DFT results

Compound  Space group  System  observed  Method  Remark  Result
indium gallium sulfide In3GaS4  P3m1, no. 156  -  -  PBE+D3(BJ)  doubtful  direction-averaged optical dielectric constant 6.936; long-wavelength index of refraction (isotropic average) 2.634
silver chromium sulfide AgCrS2  R3m, no. 160  (11-20)-oriented surface, thickness t = 3.5 Å  -  DFT-LDA  -  magnetic moment 0.75 Bohr magnetons per atom
Hf2CN (10-10)  R-3m, no. 166  thickness t = 4.6 Å  -  PET-OMAD-S (machine-learned potential)  -  specific surface energy 3.49 J/m^2
barium platinum gold arsenide Ba2PtAuAs2  P-6m2, no. 187  -  -  SevenNet-0 (machine-learned potential)  -  C44 17.50 GPa
Ga6In2Se5S3  P3m1, no. 156  -  -  MACE-MPA-0+D3(BJ) (machine-learned potential)  -  C44 11.71 GPa; polycrystalline Poisson's ratio ν (Hill average) 0.253
magnesium manganese telluride MgMn3Te4  P-4m2, no. 115  neutral manganese vacancy (site 1 of 2), 32-atom cell, chemical potentials of the pure elements  -  DFT (PBE)  doubtful: it includes the strain energy of another functional's geometry  E_form 1.12 eV
copper hafnium iron antimonide Cu6HfFeSb4  I4mm, no. 107  -  -  WC  -  magnetic moment 0.25 Bohr magnetons per atom
aluminum arsenide AlAs  -  -  volume 22.67 Å³/atom (diffraction)  DFT (PBEsol)  -  mean atomic volume 23.0 Å³/atom
PtSTe  P-3m1, no. 164  chlorine-on-tellurium substitution, 1/8 substitution  -  rev-vdW-DF2  -  near-Fermi-level density of states (DOS, window half-width ≈ 0.4 eV) 0.391 states/eV per atom
Sc2Ge2S5  P-3m1  -  -  GLLB-SC  -  calculated band gap E_g 1.49 eV
Cd2SeS  Cm, no. 8  -  -  Stillinger-Weber (force field)  -  bulk modulus B 57 GPa
Fe3Co intermetallic  Cmmm, no. 65  (010)-oriented surface, thickness t = 5.9 Å  -  DFT (PBEsol)  -  magnetic moment 2.37 Bohr magnetons per atom